First-principles data

Q: What does DFT (PBEsol) give for orthorhombic CdHgSeTe in I212121?
A: The energy of formation is -0.3 eV per atom.

Task: estimate the DFT (r2SCAN) result for orthorhombic Ru2N in Pnnm.
Answer: density of states within about 0.4 eV of the Fermi level 0.827 states/eV per atom and highest zone-centre vibration of the computed cell 636.1 cm⁻¹

Q: What does r2SCAN+SOC give for Cs2MgPbS4 in I-42m?
A: The volume is 31 Å³ per atom.

Task: estimate the SCAN result for rhombohedral CdNi in R-3m.
Answer: density of states within about 0.2 eV of the Fermi level 0.844 states/eV per atom

Task: estimate the MS2 result for orthorhombic KNa3C4N4 in Fmm2 (remark: doubtful: it includes the strain energy of another functional's geometry).
Answer: energy of formation -0.2 eV per atom

Q: What does DFT-LDA give for tetragonal Cu2AuIn in P4/mmm?
A: The density of states within about 0.2 eV of the Fermi level is 0.262 states/eV per atom and the mean Fermi velocity is 11.20 10⁵ m/s.

Task: estimate the DFT (r2SCAN) result for trigonal Sb3AlN3P in P3m1 (in the unit cell of In3AlN3P) (remark: without LO-TO splitting).
Answer: top optical phonon 575 cm⁻¹

Task: estimate the OFR2 result for tetragonal Ni4BC in P4/mmm (in the unit cell of Ag4BC).
Answer: density of states within about 0.2 eV of the Fermi level 0.537 states/eV per atom

Task: estimate the N12 result for chalcopyrite ZnGeN2.
Answer: volume 11 Å³ per atom
Experiment gives ZnGeN2 (Pna21) a volume of 11.40 Å³/atom (diffraction).

Task: estimate the MACE-MPA-0 (machine-learned potential) result for trigonal ZrCo2P2 in P-3m1 (remark: without LO-TO splitting).
Answer: top optical phonon 374 cm⁻¹

Task: estimate the DFT (r2SCAN) result for tetragonal Y2N in I41/amd.
Answer: lattice constant a 4.833 Å, lattice constant c 10.69 Å, density 5.100 g/cm³ and mean distance to the nearest neighbour 2.426 Å

Q: What does DFT (r2SCAN) give for L10 CoPt (uniaxial strain ε = -2% along [001])?
A: The lattice constant a is 2.691 Å, the lattice constant c is 3.656 Å, the density is 15.93 g/cm³, the mean distance to the nearest neighbour is 2.639 Å, the shortest distance from Pt to its first shell of neighbours is 2.639 Å and the longest distance from Pt to its first shell of neighbours is 2.691 Å.
When unstrained CoPt (P4/mmm) is measured, a = 2.691, c = 3.684 Å (diffraction). When unstrained CoPt (phase not stated) is measured, the density is 15.7 g/cm³ (X-ray density).

Q: What does DFT-LDA give for γ-Ge3N4 in Fd-3m (remark: without LO-TO splitting)?
A: The top optical phonon is 862 cm⁻¹.
Measurements on it find a highest zone-centre phonon of 856 cm⁻¹ (powder, Raman spectroscopy).

Task: estimate the PET-OMat-S (machine-learned potential) result for orthorhombic TaNb2As5 in Cmc21.
Answer: energy of formation -0.2 eV per atom

Task: estimate the DFT (PBEsol) result for Ga4AlP3As2 in R3m.
Answer: bulk modulus 79 GPa

Task: estimate the hybrid DFT (HSE06) result for tetragonal HfCuSi2 in P4/nmm (+2.4% (001) biaxial strain).
Answer: lowest optical phonon at the zone centre (negative if imaginary) 102.7 cm⁻¹